Calculated properties

PBEsol gives scandium orthoaluminate (space group C2/m) (-0.8% biaxial strain in the (001) plane) a mean atomic volume of 11 Å^3/atom. As measured, unstrained ScAlO3 (Pnma) has a volume of 9.30 Å³/atom (293 K, diffraction). PBEsol gives the sodium lithium sulfide Na₃LiS₄ (space group P3̄m1) (-1.2% biaxial strain in the (0001) plane) a lattice parameter along the a axis of 4.322 Å, a cell length c of 9.810 Å, a density ρ of 2.136 g/cc, an average nearest-neighbor distance ⟨dNN⟩ of 2.477 Å, a shortest Na nearest-neighbour distance of 2.719 Å and a distance from Na to its farthest first-shell neighbor of 2.899 Å. PBE gives CaAu₂ZrSn₂ intermetallic (space group R3m) a heat of formation of -0.6 eV per atom. r2SCAN gives GeSi₃O₈ (space group C2/m) a CBM effective mass of 0.47 m_e. PBE gives Co₂In₂Al intermetallic (space group Cmce) a mean atomic volume of 16 Å^3/atom. PBEsol gives an isolated sheet of indium gallium telluride InGaTe₂ (remark: doubtful) a valence band maximum below the vacuum level of 5.4 eV. SevenNet-l3i5 (machine-learned potential) gives the calcium manganese fluoride CaMnF₄ (space group I4/mcm) (+2.4% biaxial strain in the (001) plane, other dimensions held) a lowest zone-center optical phonon frequency (negative if imaginary) of -83.31 cm-1. PBEsol gives the tungsten zirconium germanide WZrGe₂ (space group P4/mmm) (at 5 GPa) a density of states within about 0.2 eV of the Fermi energy of 0.657 states/eV per atom and a mean magnitude of the group velocity on the Fermi surface of 4.273 10⁵ m/s. PET-OMat-S (machine-learned potential) predicts that the manganese zinc oxide MnZnO₂ (space group Pmc2₁) (-3% biaxial strain in the (001) plane, other dimensions held) has a ΔE vs. the undeformed cell of 20.13 meV per atom and a mean biaxial stress (tension positive) of -8.553 GPa. r2SCAN predicts that BaFe₂P₂O₈ (space group P1̄) (+2.4% uniaxial strain along [010], other dimensions held) has a magnetic moment per atom of 0.6 μB per atom. revPBE gives ZrTe (space group P-6m2) (remark: doubtful) a density of states within about 0.2 eV of the Fermi energy of 0.161 states/eV per atom. PET-OMat-S (machine-learned potential) predicts that VZr2CN2 (space group P3m1) has a mean atomic volume of 11 Å^3/atom. PBEsol predicts that GeSiO₄ (space group C2) (+1.5% biaxial strain in the (001) plane) has a CBM effective mass of 0.65 m_e. LDA predicts that VN (space group P63/mmc) (+1% biaxial strain in the (0001) plane, other dimensions held) has a density of states within about 0.2 eV of the Fermi energy of 0.421 states/eV per atom and a mean magnitude of the group velocity on the Fermi surface of 2.830 10⁵ m/s. PBE gives MnNi2Si (space group Fm-3m) a density of states within about 0.2 eV of the Fermi energy of 0.675 states/eV per atom, a mean magnitude of the group velocity on the Fermi surface of 3.942 10⁵ m/s, a spin polarization near the Fermi level of -30.17 % and a maximum local spin moment of 3.137 μB. PBEsol predicts that a sheet of Ga4Te2SeS (-2% uniaxial strain along a shortest lattice vector) (remark: doubtful) has an electron affinity χ of 3.9 eV. HSE06+D3(BJ) predicts that an isolated sheet of CdSiCl₆ has an electron affinity χ of 3.4 eV. PBE predicts that barium aluminum tantalate (space group P4/mmm) has a mean atomic volume of 13 Å^3/atom. HSE06@PBE gives the barium strontium niobium oxide Ba₃SrNb₂O₉ (space group P6₃/mmc) a calculated band-gap energy of 5.3 eV. PBE gives the indium gallium aluminum nitride InGaAl₂N₄ (space group P4̄2m) (+2% uniaxial strain along [100]) a cell length c of 4.560 Å, a density ρ of 5.005 g/cc, an average nearest-neighbor distance ⟨dNN⟩ of 1.964 Å, a shortest Ga nearest-neighbour distance of 1.997 Å, a distance from Ga to its farthest first-shell neighbor of 1.997 Å and a mean transverse strain ε_trans of -0.686 %. PET-OMat-S (machine-learned potential) predicts that the tantalum niobium nitride TaNb₃N₄ (space group Pmm2) (+3% biaxial strain in the (001) plane) (remark: without LO-TO splitting) has a highest-frequency Γ mode without LO–TO splitting of 598 cm-1. PBE gives Zn₂SO (space group Cm) (+4.5% shear strain between [001] and [100]) a calculated minimum direct band gap of 1.320 eV. PBE0@PBE gives wurtzite LiF (space group P63mc) a calculated minimum direct band gap of 10.64 eV. Experimentally, LiF (Fm-3m) has a band gap of 13.7 eV (single crystal, optical absorption). PBE gives TiPtNi2Si8 (space group Cmmm) (remark: doubtful: it includes the strain energy of another functional's geometry) a heat of formation of -0.3 eV per atom.